Crystal; Symmetry; Theory; Compression modulus [GPa]; experiment
tetragonal Rh2CoSb; I4/mmm; DFT (r2SCAN); 201; -
cubic LiHoTe2; Fd-3m; r²SCAN+rVV10; 38; -
MgSe; P63/mmc; r²SCAN+rVV10; 55; MgSe (Fm-3m): bulk modulus = 62.8 GPa (powder, energy-dispersive X-ray diffraction under pressure)
cubic Ho3Ni6Ga2; Im-3m; DFT (r2SCAN); 114; -
triclinic LiYMo6S8; P-1; r²SCAN+rVV10; 99; -
tetragonal Sr5Sn3; I4/mcm; DFT (r2SCAN); 29; -
tetragonal MgCu2Si2; I4/mmm; DFT (r2SCAN); 109; -
tetragonal HfNi4As2; P42/mnm; DFT (r2SCAN); 191; -
orthorhombic Ru3PtAl4; Pmmm; DFT (r2SCAN); 220; -
orthorhombic Ga3AlN4; Cmc21; r²SCAN+rVV10; 204; -
orthorhombic Li7Zn4GaN6; C222; DFT (r2SCAN); 121; -
tetragonal Ba3HgTe3; P4/nmm; r²SCAN+rVV10; 30; -